First-principles data

| Formula | Space group | System | Theory | Remark | Result | measured |
|---|---|---|---|---|---|---|
| La2NiAgZn | P21/m | (001) surface, 6.9 Å film | HSE06 | - | WF 2.8 eV | - |
| MgCuInTe3(010) slab | Cm | d_slab = 6.6 Å | r2SCAN | - | theoretical energy band gap 1.0 eV | - |
| Fe5NiB6 | Amm2 | neutral Fe-site vacancy (site 2 of 3), 36 atoms per supercell | PBEsol | - | average outward displacement of the defect's nearest neighbors -0.031 angstrom; maximum change in position of a host atom 0.070 angstrom | - |
| Ta5CrC6 | P-1 | - | r2SCAN | - | DOS within ~0.4 eV of E_F 0.296 states/eV per atom; spin polarization P close to the Fermi level 10.45 %; largest on-site spin moment 2.347 Bohr magnetons | - |
| Ti3C2N | Immm | - | PBEsol | - | average volume per atom 10 Å^3/atom | - |
| Ti6CoCu5 | Cmm2 | - | PBEsol | - | Debye temperature from elastic wave velocities 437.5 K | - |
| BaI2O6(010) slab | C2/c | d_slab = 7.9 Å | vdW-DF-cx | - | valence band maximum below the vacuum level 6.4 eV | - |
| Mg2MnCl6 | C2/m | sheet, 2-layer | r2SCAN+rVV10 | - | energy of cleavage 0.2 J/m² | - |
| Cs2CuMnI3Cl3 | Fmm2 | - | r2SCAN | doubtful | hole eff. mass (directional harmonic avg.) 0.743 m_0 | - |
| HfRh2Cu | P4/mmm | neutral Hf on the Cu site, 32-atom supercell, referenced to the pure elements | PBEsol | - | energy of formation -1.0 eV | - |
| Ti3In | Pm-3n | - | HISS | - | DOS within ~0.4 eV of E_F 0.930 states/eV per atom | - |
| B2NP(100) slab | P-4m2 | d_slab = 13.0 Å | HSE06 | - | theoretical lowest direct bandgap 1.766 eV | - |
| Ca6AuAg | I4/mmm | - | PET-OMAD-S (machine-learned potential) | without LO-TO splitting | highest-frequency Γ mode without LO–TO splitting 184 cm-1 | - |
| GaAl2B3N6 | Pm | - | r2SCAN | - | theoretical largest E_g near the Fermi energy 3.554 eV; theoretical electronic gap between occupied and empty levels 3.554 eV | - |
| IrNi5(010) slab | Cm | d_slab = 5.1 Å | PBEsol | - | mean nearest-neighbour distance 2.404 angstrom; z_max − z_min of the slab's atomic positions 3.735 angstrom; minimum interatomic distance 2.378 angstrom | - |
| HfZrCoAs | P21/m | (001) surface, 14.0 Å film | PBEsol+DMFT | - | largest lasting magnetic moment of any d shell in the paramagnetic regime 0.156 Bohr magnetons; largest instantaneous d-shell magnetic moment 1.446 Bohr magnetons; quasiparticle mass enhancement factor m*/m_b 1.105 | - |
| Sr2Al3Sn | R-3m | Tl substituting for Al, 1 of 12 replaced | r2SCAN | - | DOS within ~0.4 eV of E_F 0.383 states/eV per atom | - |
| Pt4S3Se5 | - | sheet | LDA | doubtful | CBM depth below vacuum 4.6 eV | - |
| MnFe2Ge | Fm-3m | - | r2SCAN | - | DOS within ~0.2 eV of E_F 0.904 states/eV per atom; mean Fermi speed 2.582 10⁵ m/s; spin polarization P close to the Fermi level -18.73 %; largest on-site spin moment 2.278 Bohr magnetons | - |
| Mg4AgIn5 | - | (110) film, about 9 Å thick, with tin in place of the outermost indium | HSE06 | - | DOS within ~0.2 eV of E_F 0.299 states/eV per atom | - |
| Na2Fe2OSe2 | I4/mmm | - | PBEsol | - | elastic stiffness coefficient c13 21.93 GPa; elastic stiffness coefficient c33 72.08 GPa; elastic stiffness coefficient c44 19.39 GPa; largest on-site spin moment 3.125 Bohr magnetons; Poisson's ratio from the Hill-averaged bulk and shear moduli 0.258; polycrystalline longitudinal elastic wave velocity v_l 4.240 km s⁻¹ | ordered moment = 3 μB (powder, for Fe, 57Fe Mössbauer hyperfine field extrapolated to 0 K) |
| Li2CeN2 | P-3m1 | (10-11) surface, 10.7 Å film | N12 | - | valence band maximum below the vacuum level 2.9 eV | - |
| Ba4Si2Te7S | Pm | - | SCAN | - | theoretical energy band gap 1.8 eV | - |
| CrB-type tantalum monoboride | - | Ag substituting for Ta, 1 of 14 replaced | LAK | - | DOS within ~0.4 eV of E_F 0.230 states/eV per atom | - |
| RbSbS2(001) slab | P-1 | d_slab = 11.5 Å | HSE06 | - | mean nearest-neighbour distance 2.626 angstrom; z_max − z_min of the slab's atomic positions 9.723 angstrom; minimum interatomic distance 2.334 angstrom | - |
| Rb2Ag2HfS4 | C222 | Sr substituting for Rb, 1 of 8 replaced | HISS | - | theoretical electronic gap between occupied and empty levels 0.000 eV | - |
| La8As3Se5 | R-3m | Te substituting for Se (site 1 of 3), 1 of 10 replaced | PBEsol | - | DOS within ~0.4 eV of E_F 0.480 states/eV per atom | - |
| CdZn3S4 | Cm | neutral S-site vacancy (site 1 of 4), 32-atom supercell, referenced to the pure elements | LDA | - | energy of formation 3.6 eV | - |
| ZnSi2O5 | Cmcm | - | LDA | - | effective mass of electrons 0.39 m_0 | - |
| BaSb2Al2O7 | R32 | - | HSE06 | - | lattice constant a 5.459 angstrom; c-axis lattice parameter 24.17 angstrom; ρ 4.366 g/cm^3; mean nearest-neighbour distance 1.872 angstrom; average bond length from Al to its 4 closest atoms 1.755 angstrom | - |
| Rb3KNa2Bi2 | P3m1 | neutral Li interstitial, 32-atom cell, from the pure elements | TM | doubtful: it includes the strain energy of another functional's geometry | energy of formation 0.6 eV | - |
| Ti4SnC2P | P-6m2 | (11-20) surface, 6.3 Å film | HSE06 | - | theoretical energy band gap 0.0 eV | - |